Benchmark for Ba5AlIr2O11 (Pnma)

Volume. Experiment gives 15.93 Å³/atom (diffraction). Calculations give 15.78 Å³/atom with DFT (r2SCAN).